* PbSiO3 [Pm-3m], on the lattice of PbGeO3: MACE-MPA-0 (machine-learned potential) Hill-averaged shear modulus G$_{H}$ 46.67 GPa, Young's modulus E in the Hill approximation 123.8 GPa, c$_{11}$ 123.3 GPa, c$_{12}$ 116.9 GPa, c$_{44}$ 140.3 GPa, Poisson's ratio (Hill) 0.327 [experimental value: unstrained PbSiO3 (amorphous): Young's modulus = 44.08 GPa]
* Hg$_{6}$SSe$_{2}$Te$_{3}$ [#156], +5.4% shear strain between [0001] and [1-100]: r²SCAN mean nearest-neighbour distance 2.706 Å, distance from tellurium to the closest atom in its first coordination shell 2.794 Å, distance from tellurium to the furthest atom in its first coordination sphere 2.847 Å
* Ta2MoCo9 [R-3m], -1.6% uniaxial strain along [0001]: PET-OMat-S (machine-learned potential) volume per atom 11.7 A^3/atom
* Mg$_{3}$Ir [#194], +4.5% biaxial strain in the (0001) plane: PET-OMat-S (machine-learned potential) volume per atom 20.1 A^3/atom [experimental value: unstrained Mg3Ir (P63/mmc): volume = 18.43 Å³/atom (diffraction)]
* Pb$_{2}$HfSnO$_{6}$ [#25], +1.2% biaxial strain in the (001) plane: CHGNet 0.3.0 (machine-learned potential) ΔE vs. the undeformed cell 2.336 meV per atom, mean in-plane normal stress in the tension-positive convention 2.179 GPa
* Cd2SSe [I212121], +2% biaxial strain in the (001) plane: PBEsol hole conductivity effective mass (directional harmonic mean) 0.184 m_e, ΔE vs. the undeformed cell 2.659 meV per atom, mean in-plane normal stress in the tension-positive convention 0.848 GPa
* MnSe [#36]: PBEsol magnetic moment per atom 0.00 μB per atom
* Bi$_{2}$FeAlO$_{6}$ [#146], +2% biaxial strain in the (0001) plane: PBEsol (remark: not the ground state) unit-cell parameter a 5.598 Å, unit cell dimension c 13.42 Å, crystal density 8.164 g/cm3, mean nearest-neighbour distance 2.013 Å, distance from bismuth to the closest atom in its first coordination shell 2.293 Å, distance from bismuth to the furthest atom in its first coordination sphere 2.509 Å
* TiSiO$_{4}$ [#187], -0.5% uniaxial strain along [11-20]: rigid-ion Morse (force field) ΔE vs. the undeformed cell 0.154 meV per atom, uniaxial stress (tension positive) -0.488 GPa
* Li$_{6}$MgI$_{8}$ [#225]: PBE formation energy from the elements -1.36 eV per atom
* ordered Zr$_{0.5}$Ti$_{0.5}$O$_{2}$ [#115], at 3 GPa: rigid-ion Morse (force field) wavenumber of the lowest-lying optical phonon at the Brillouin zone centre (negative if imaginary) -163.0 1/cm
* GaC [P63/mmc], on the lattice of NbC: PBE computed E$_{g}$ 0.00 eV
* Rb2LuAgI6 [Fm-3m]: PET-OMAD-S+D3(BJ) (machine-learned potential) volume per atom 38.5 A^3/atom
* Ga8Te2Se3S3 [Cm]: LDA electron effective mass 0.14 m_e
* B2 YZn: PBEsol density of electronic states g(E) within roughly 0.2 eV on either side of the Fermi level 1.159 states/eV per atom, average Fermi velocity 2.866 10⁵ m/s, Hill-averaged shear modulus G$_{H}$ 35.13 GPa, Young's modulus E in the Hill approximation 89.74 GPa, c$_{11}$ 97.25 GPa, c$_{12}$ 52.16 GPa [experimental value: C11 = 94 GPa, C12 = 46.5 GPa (single crystal, single-crystal measurement)]
* ordered In$_{0.5}$Ga$_{0.5}$Sb [#166]: r²SCAN density of electronic states g(E) within roughly 0.2 eV on either side of the Fermi level 0.569 states/eV per atom, average Fermi velocity 8.932 10⁵ m/s